At the r2SCAN+rVV10+SOC level, AgYGe2S4 [#10] shows a cell volume per atom of 20.4 A^3/atom.
At the r2SCAN level, CoAgCuBr4 [#82] (uniaxial strain ∥ [110]: +1.5%) shows a net magnetization of 0.43 Bohr magnetons per atom.
According to PBEsol, 27R-carborundum (+2% axial strain along [0001] at fixed cross-section) has a ΔE vs. the undeformed cell of 6.825 meV per atom and an axial stress under uniaxial loading (tensile positive) of 10.42 GPa.
According to r2SCAN, CaRuCuSi2 [I-4m2] has a calculated band gap of 0.00 eV.
At the r2SCAN level, Nb2S5 [#15] shows a mean first-shell distance ⟨R⟩ for the S site of 2.370 Å.
According to r2SCAN, CaFe2Si2N [I4/mmm] has a cell volume per atom of 13.9 A^3/atom.
According to PBEsol, Sn2Cu2Ni3Co [#69] (pressurized to 1.5 GPa) (remark: without LO-TO splitting) has a top zone-centre optical mode of 275 cm⁻¹.
According to PBEsol, Cd3Sn3Bi2AsSb3 [Cm] has a density of states N(E) averaged over approximately EF ± 0.4 eV of 0.244 states/eV per atom, a GH of 11.00 GPa, a VRH Young's modulus of 30.22 GPa, a maximum zone-centre phonon frequency ω_max of the modelled cell of 216.8 cm⁻¹, an energy relative to the composition-weighted average of CdSnAsSb and CdSnBiSb in their R3m forms of -3.186 meV per atom and a Poisson's ratio (Hill) of 0.374.
According to PBEsol, Rh2Pd3 [I4/mmm] (on the lattice of Rh2Ni3) (remark: without LO-TO splitting) has a top zone-centre optical mode of 346 cm⁻¹.
At the PBEsol level, FeVF6 [Fm-3m] (on the lattice of FeNbF6) shows a maximum local spin moment of 3.797 μ_B.
According to LDA, Hg2Cd2SeS3 [#5] (remark: doubtful: it includes the strain energy of another functional's geometry) has an E_f of -0.44 eV atom⁻¹.
At the PET-OMAD-S (machine-learned potential) level, Al2GaN3 [#21] shows a θD from elastic constants of 758.7 K.
At the SCAN level, Ni2PdIn [P4/mmm] (on the lattice of Ni2AuIn) (remark: doubtful) shows an average band velocity magnitude at EF of 3.057 10⁵ m/s.
At the r2SCAN level, ZrHf3CN3 [#123] shows a cell volume per atom of 12.0 A^3/atom.
Experiment gives ZrSi2 (Cmcm) a = 3.698, b = 14.761, c = 3.665 Å (X-ray powder diffraction, on the paper's own axes) and a density of 4.88 g/cm³ (orthorhombic, theoretical density). According to r2SCAN, ZrSi2 [Cmcm] has a length of lattice vector a of 3.690 Å, a length of lattice vector b of 14.86 Å, a lattice constant c of 3.665 Å, a crystallographic density Dx of 4.871 g/cm^3, a mean nearest-neighbor separation of 2.571 Å and a shortest Zr–X distance (X any atom) of 2.722 Å.
In experiments on unstrained MgSiAs2 (I-42d), the band gap is 1.83 eV. At the DD-r2SCANH level, chalcopyrite magnesium silicon arsenide (-0.8% biaxial strain parallel to (100)) shows a calculated lowest direct band-gap energy E_dir of 1.908 eV.
At the r2SCAN level, Ag2PtCuAl2 [C2] shows a mean nearest-neighbor separation of 2.616 Å, a length of lattice vector a of 8.469 Å, a length of lattice vector b of 5.316 Å, a lattice constant c of 5.084 Å, a cell angle beta (conventional cell) of 126.2 ° and an average Ag-site bond length (12 nearest neighbors) of 2.964 Å.
According to r2SCAN, magnesium fluorotitanate [#225] (at the lattice parameters of MgZrF6) has a total (electronic + ionic) dielectric constant of 8.4.
At the r2SCAN level, Al2PAs [#31] shows a crystallographic density Dx of 3.061 g/cm^3, a mean nearest-neighbor separation of 2.392 Å, a length of lattice vector a of 3.944 Å, a length of lattice vector b of 7.889 Å, a lattice constant c of 5.573 Å and an average Al-site bond length (4 nearest neighbors) of 2.415 Å.
According to r2SCAN, ZrAlGa2 [P4/mmm] (on the lattice of ZrZnGa2) (remark: without LO-TO splitting) has a top zone-centre optical mode of 310 cm⁻¹.
According to PBEsol, ZnCaBaCs2Se4 [#8] (remark: doubtful) has a mh* (harmonic average over directions) of 1.174 m_e.
At the r2SCAN level, ZnCdS2 [#26] shows a wavenumber of the lowest-lying optical phonon at the Brillouin zone centre (negative if imaginary) of 45.95 cm⁻¹, a directionally averaged lattice thermal conductivity κL at 300 K of 11.51 W/m-K and a Tr(κL)/3 at 300 K with zero isotopic mass variance of 12.16 W/m-K.
At the r2SCAN+SOC level, BiSnInAu3 [#146] (strained +5.4% in shear between [11-20] and [1-100]) shows a density of states N(E) averaged over approximately EF ± 0.2 eV of 0.364 states/eV per atom.
At the WC level, Sn2InNi3 [#191] shows a density of states N(E) averaged over approximately EF ± 0.2 eV of 0.380 states/eV per atom.